Li2Si2O5 (space group Pbcn); DD-r2SCANH; smallest vertical gap relative to the band gap Eg, both from DD-r2SCANH 0.14 eV
MnHf29N40 (space group C2/m, No. 12), neutral N vacancy defect, at the N-rich extreme; DFT-r2SCAN; formation energy E_f 1.43 eV
Ti4Hg2Zn3 (space group I4/mmm, No. 139); DFT-r2SCAN (remark: the magnetic order is undecided); largest atomic magnetic moment 0.83 μ_B; saturation magnetisation μ_0M_s 0.00 T; magnitude of the spin polarisation of the Fermi-level density of states 0.00 %; energetic preference for ferromagnetism over the lowest-lying alternative ordering -5 meV per magnetic atom
Sr3P2H4 (space group R-3m, No. 166); r2SCAN+rVV10; formation energy per atom -0.78 eV per atom
NbWC2 (space group P63/mmc); DFT-r2SCAN; formation energy per atom -0.18 eV per atom
Zn3Ga2N4 (space group P6_3/mmc, No. 194); DD-RSH-CAM with spin-orbit coupling; offset of the lowest direct gap above the band gap calculated with DD-RSH-CAM 0.00 eV
Ba4Sb2O (space group Pcca, No. 54); DFT-HSE06; computed min. direct gap 1.01 eV
CsMgBi (space group P4/nmm), elements: metals; r2SCAN+rVV10; lowest antisite pair formation energy 3.99 eV
BaSr3Te4 (space group Pm-3m, No. 221); DFT-HSE06; formation energy per atom -1.96 eV per atom
Mg8Ni15RhO24 (space group Cmm2); r2SCAN+U; bulk modulus B0 196 GPa
BiSc3(BO3)4 (space group C2/c); DFT-HSE06; computed min. direct gap 5.43 eV; computed band gap with SOC 4.32 eV
Ni3Pt7B (space group Amm2); DFT-r2SCAN; formation energy per atom -0.11 eV per atom
In3W2Te3Se4 (space group P-6); r2SCAN+rVV10; D_calc 7.00 g/cm3; signed distance to the hull of all other phases (positive above) 109 meV atom⁻¹; atomisation energy per atom 3.98 eV per atom
Cr4O5F2 (space group P-1); r2SCAN+U+rVV10; D_calc 4.74 g/cm3; signed distance to the hull of all other phases (positive above) 80 meV atom⁻¹
K2GeF6 (space group P-3m1, No. 164); r2SCAN+rVV10; formation energy per atom -3.05 eV per atom [expt.: formation enthalpy -2603 kJ/mol, or -2.998 eV per atom (at 298 K, by solution calorimetry)]
Ta8SbSe (space group P4); a learned potential, on slabs that it relaxed and DFT didn't; area-weighted surface energy of the Wulff shape (MLIP-relaxed slabs, no DFT relaxation) 1.18 J/m²; surface area share of the dominant form in the equilibrium morphology (slabs relaxed by ML potential, not DFT) 64 %; Wulff shape flatness (MLIP-relaxed slabs, no DFT relaxation) 3.33; elongation of the Wulff construction from slabs optimized with a machine learning interatomic potential but not with DFT 1; sphericity Ψ of the Wulff construction from slabs optimized with a machine-learned interatomic potential and not with DFT 0.71
Na2AsSe2S (space group C2/m, No. 12); DFT-HSE06; computed min. direct gap 2.47 eV
Li5Au6Al (space group P2/m, No. 10); DFT-r2SCAN; formation energy per atom -0.54 eV per atom
Y2AgGa (space group Fm-3m); DFT-r2SCAN; D_calc 6.29 g/cm3; signed distance to the hull of all other phases (positive above) 22 meV atom⁻¹; atomisation energy per atom 4.01 eV per atom; N(EF) 0.57 per eV per atom
Hf2BN (space group P63/mmc), (10-18) surface; DFT-r2SCAN; surface energy σ 2.45 J/m²
ZnSnP2 (space group Pmc2_1, No. 26); a fit to the RPA's screening (on r2SCAN's bands); inverse range of the dielectric screening 1.22 Å⁻¹
CsZn2AlTe4 (space group C222_1, No. 20); DFT-r2SCAN; ε∞ (r2SCAN) 6.50
KTi6C4O4 (space group P21/m); DFT-r2SCAN; cell volume per atom 12.0 Å³ per atom
MoSb2Te (space group P-1, No. 2), (101) face; DFT-r2SCAN; surface energy σ 0.42 J/m²
Y10Pt5Bi (space group I422, No. 97); DFT-r2SCAN; cell volume per atom 25.4 Å³ per atom
ThZrO4 (space group P2/c, No. 13); DFT-r2SCAN; D_calc 7.87 g/cm3; signed distance to the hull of all other phases (positive above) 40 meV atom⁻¹; atomisation energy per atom 7.76 eV per atom
Lu3Pd4 (space group I4/mmm, No. 139), (001) face; r2SCAN+rVV10; surface energy σ 1.65 J/m²
Al3AsS3 (space group P3m1, No. 156); DFT-HSE06; computed min. direct gap 2.23 eV
RbTlPdI4 (space group P4/mmm, No. 123), (112) face, against: TiO2; HSE06, as a correction to r2SCAN+rVV10 (remark: about 1.2 eV less on a face of like energy); E_vac − E_VBM (HSE06) 6.20 eV; EA (HSE06) 4.62 eV
Ca2Al6O11 (space group Pnnm, No. 58); DFT-r2SCAN; D_calc 3.23 g/cm3; signed distance to the hull of all other phases (positive above) 18 meV atom⁻¹; atomisation energy per atom 6.30 eV per atom
Ag2Hg4Ni3F30 (space group P-3); r2SCAN+rVV10; computed energy band gap 1.57 eV
AgAu2In3O6 (space group C2/m, No. 12); r2SCAN+rVV10; magnetic moment 0.00 Bohr magnetons per atom